First-principles data

Q: What does r2SCAN give for InGaAl2N4 in P-42m (+2% biaxial strain in the (001) plane, other dimensions held)?
A: The strain energy is 11.26 meV/atom and the ⟨σ∥⟩ (tension positive) is 7.589 GPa.

Task: estimate the SG4 result for alpha-copper indium selenide (remark: without LO-TO splitting).
Answer: highest optical phonon frequency at Γ 212 cm-1
In the lab, CuInSe2 (I-42d) shows a highest zone-centre phonon of 212 cm⁻¹ (unpolarised far-infrared reflectivity).